Simulation summary

[MACE-MPA-0 (machine-learned potential)] CuInSn2O6 in No. 146: shear modulus (Hill average) = 45.86 GPa, Young's modulus (Hill average) = 121.2 GPa, elastic constant C11 = 236.8 GPa, elastic constant C12 = 122.6 GPa, elastic constant C13 = 65.77 GPa, elastic constant C33 = 122.0 GPa
[DFT-PBE] ZrNiSn in No. 119, Al_Sn center, 1-in-8 doping, with -1% equibiaxial strain parallel to (001): theoretical widest gap near the Fermi level = 0.545 eV, theoretical gap between filled and empty levels = 0.000 eV [lab value: undoped ZrNiSn (half-Heusler, F-43m): band gap = 0.45 eV (single crystal, optical reflectivity with Kramers-Kronig analysis)]
[PBE+D3(BJ)] TaMoS2Se2 in No. 156, Bi_Se center (next to 3 Mo), site fraction 1/8: density of states within about 0.4 eV of the Fermi level = 0.515 states/eV per atom
[DFT-PBEsol] In3Al2N5 in No. 8: hole mass (harmonic mean over directions) = 0.876 m_e
[rVV10] AuSb2GaTe5 in No. 156, neutral V_Ga center, 36-atom supercell, referenced to the pure elements: formation energy = 0.94 eV
[BLYP] hexagonal Y2O3 in No. 164, (0001) surface, film thickness 5.8 Å: surface energy = 0.64 J/m² [lab value: Y2O3 (cubic, Ia-3): mean surface energy = 1.66 J/m² (surface enthalpy)]
[HSE06@PBE] zinc-blende CdS in No. 216, (110) surface, film thickness 12.6 Å: ionization potential = 6.67 eV [lab value: CdS (phase not stated): ionisation energy = 6.7 eV (single crystal, (110) face, 1x1 surface)]
[DFT-PBEsol] InAl2As2Sb in No. 44: lowest optical phonon at the zone centre (negative if imaginary) = 48.14 cm⁻¹
[PBE0@PBE] InGaO3 in No. 148, (0001) surface, film thickness 4.8 Å: theoretical band gap = 3.49 eV [lab value: bulk InGaO3 (β-Ga2O3 type, C2/m): band gap = 3.3 eV (approximate)]
[r2SCAN+rVV10] VWGe2Si2 in Amm2: density of states within about 0.4 eV of the Fermi level = 0.326 states/eV per atom
[DFT-PBEsol] chalcopyrite AgGaS2 in No. 122, (110) surface, film thickness 6.0 Å: theoretical band gap = 1.82 eV [lab value: bulk AgGaS2 (I-42d): band gap = 2.73 eV (direct)]
[r2SCAN+rVV10] SrSnP, slab cut parallel to the (100) plane, thickness t ≈ 9 Å (ordered-cell indices), Ga substitution at the outermost Sn sites: density of states within about 0.2 eV of the Fermi level = 0.243 states/eV per atom
[optB88-vdW] AgAl in Pm, Ga substituting for Al (site 2 of 4), 1 in 16: density of states within about 0.4 eV of the Fermi level = 0.309 states/eV per atom
[DFT-PBEsol] CoNiSi4 in No. 59: lattice constant a = 3.765 Å, lattice constant b = 5.340 Å, lattice constant c = 7.541 Å, density = 5.038 g/cm³, mean distance to the nearest neighbour = 2.290 Å, shortest distance between two atoms = 2.275 Å
[DFT-PBEsol] rock-salt SnAs (remark: doubtful): density of states within about 0.4 eV of the Fermi level = 0.361 states/eV per atom
[PBEsol+D3] Ga2TeSe in No. 160, 2D sheet, N = 2 layers (remark: doubtful): electron affinity = 4.43 eV
[PET-OMAD-S (machine-learned potential)] HfSnS4 in No. 74: volume = 22.7 Å³ per atom
[DFT-PBE] InGa2AlSbAs3 in No. 8: longitudinal speed of sound in a polycrystal = 4.424 km/s, transverse speed of sound in a polycrystal = 2.571 km/s, elastic Debye temperature = 284.6 K
[DFT-HSE06] orthorhombic V2O5 in No. 59: theoretical band gap = 3.28 eV [lab value: band gap = 2.1 eV]
[DFT (LDA)] BiNbO4 in No. 31: hole mass (harmonic mean over directions) = 1.512 m_e
[DFT-r2SCAN] TiNb2MoSi8 in No. 21, Ge_Si center (next to 1 Mo, 3 Nb, 9 Si and 1 Ti), site fraction 1/16: lattice constant a = 8.381 Å, lattice constant b = 8.618 Å, lattice constant c = 4.741 Å, mean distance from the doped site to its 14 nearest neighbours = 2.852 Å, change in volume per atom = 0.795 %
[PET-MAD-S 1.6 (machine-learned potential)] c-BAs: volume = 13.7 Å³ per atom [lab value: volume = 13.63 Å³/atom (diffraction)]
[MACE-MPA-0 (machine-learned potential)] wurtzite HgTe, (10-10) surface, film thickness 4.0 Å: surface energy = 0.08 J/m²
[rev-vdW-DF2] MoSSe in No. 187, neutral Mo_S center, 24-atom supercell at +2% (0001) epitaxial strain: mean outward shift of the defect site's first shell of neighbours = -0.060 Å, largest shift of a host atom = 0.093 Å